Calculated properties

At the r2SCAN level, V7Rh in I4/mmm shows a formation energy from the elements of -0.22 eV per atom.
According to vdW-DF-cx, a neutral vacancy on the titanium sublattice in tetragonal Ti<sub>2</sub>NbGe<sub>2</sub> in P4/mbm (40-atom supercell, referenced to the pure elements) (remark: doubtful: it includes the strain energy of another functional's geometry) has an E<sub>form</sub> of 3.19 eV.
According to r2SCAN+SOC, a tantalum-on-copper substitution (site 2 of 2) in permingeatite (Cu<sub>3</sub>SbSe<sub>4</sub>) (1 of 12 replaced) has a near-Fermi-level density of states (DOS, window half-width ≈ 0.4 eV) of 0.384 states/eV per atom.
According to PET-OMat-S (machine-learned potential), Sc3FeC4 in Immm has an average volume per atom of 11.2 A^3/atom. In the lab, Sc3FeC4 (Immm) shows a volume of 11.16 Å³/atom (293 K, diffraction).
According to r2SCAN+D3(BJ), an arsenic-on-nitrogen substitution in orthorhombic ZnAlNO in Pca2<sub>1</sub> (1 of 8 replaced) (remark: doubtful: it includes the strain energy of another functional's geometry) has a ΔE<sub>sub</sub> of 3.99 eV.
According to r2SCAN+SOC, a phosphorus-on-boron substitution (next to 1 B and 2 C) in orthorhombic YB<sub>2</sub>C in Pbam (1 of 16 replaced) has a near-Fermi-level density of states (DOS, window half-width ≈ 0.4 eV) of 0.211 states/eV per atom.
According to r2SCAN+rVV10, orthorhombic ordered Ni<sub>5</sub>AlSe<sub>0.5</sub>S<sub>1.5</sub> in Amm2 has an average volume per atom of 13.6 A^3/atom.
According to WC, orthorhombic Sc<sub>3</sub>Hf in Pmmn has a near-Fermi-level density of states (DOS, window half-width ≈ 0.4 eV) of 1.530 states/eV per atom.
According to PBEsol, trigonal V<sub>2</sub>W<sub>6</sub>CN<sub>7</sub> in P3m1 has a C<sub>33</sub> of 821.5 GPa, a C<sub>44</sub> of 176.0 GPa and a Poisson's ratio from the Hill-averaged bulk and shear moduli of 0.260.
At the MGGAC level, a sheet of ZrTi2SnSe8 in C2/m (1 layer) shows a work function φ of 6.24 eV.
According to r2SCAN0, a neutral vacancy on the mercury sublattice (next to 4 Te) in monoclinic ordered HgS<sub>0.2</sub>Se<sub>0.2</sub>Te<sub>0.6</sub> in Cm (30-site supercell) (remark: doubtful: the moment doesn't fit the electron count, so bands are partly filled on this k-mesh) has a computed energy gap between occupied and unoccupied states of 0.000 eV, a cell spin magnetic moment of 1 μB and a largest single-site spin moment (m<sub>max</sub>) of 0.135 μB.
At the MACE-MPA-0 (machine-learned potential) level, tetragonal YNi<sub>2</sub>Cu<sub>4</sub> in I4/mmm shows a C<sub>44</sub> of 44.89 GPa, a Poisson's ratio from the Hill-averaged bulk and shear moduli of 0.330, a v<sub>L</sub> (polycrystal) of 4.681 km/s, an isotropic aggregate V<sub>S</sub> of 2.358 km/s and a Debye temperature from elastic constants of 327.1 K.
According to HISS, a (100) slab of tetragonal Ta<sub>8</sub>Pd in I4/mmm (film 19.3 angstroms in thickness) (remark: doubtful: it includes the strain energy of another functional's geometry) has a specific surface energy of 3.51 J/m2.
According to r2SCAN, Cu substituting for Mg (site 2 of 2) in Mg3CdZn2O6 in P-4m2 (1 in 12) has a cell spin magnetic moment of 1 μB and a largest single-site spin moment (m<sub>max</sub>) of 0.678 μB.
According to rVV10, Ge substituting for Ti in 1T-TiSe2 in P-3m1 (1 in 9) has a ΔE<sub>sub</sub> of 3.27 eV.
At the r2SCAN+rVV10 level, tetragonal Nb<sub>3</sub>Si<sub>2</sub> in P4/mbm shows a near-Fermi-level density of states (DOS, window half-width ≈ 0.4 eV) of 0.545 states/eV per atom.